{"compound": "SiGe3C4", "space_group": "P-43m", "system": "+3% biaxial strain in the (111) plane", "method": "PBEsol", "computed energy band gap [eV]": 1.45}
{"compound": "WZrLi2O6", "space_group": "R3, No. 146", "system": "-1% biaxial strain in the (0001) plane", "method": "PBEsol", "V/N [Å^3/atom]": 10.5}
{"compound": "Ga7CCl12", "space_group": "R-3, No. 148", "method": "PET-MAD-S 1.6 (machine-learned potential)", "min. optical phonon freq. at Γ (imag. as negative) [cm^-1]": -179.5}
{"compound": "rocksalt niobium carbide", "space_group": "Fm-3m, No. 225", "system": "+0.8% biaxial strain in the (001) plane", "method": "PBEsol", "V/N [Å^3/atom]": 11.1, "experimental value": "unstrained NbC (Fm-3m): volume = 11.16 Å³/atom (diffraction)"}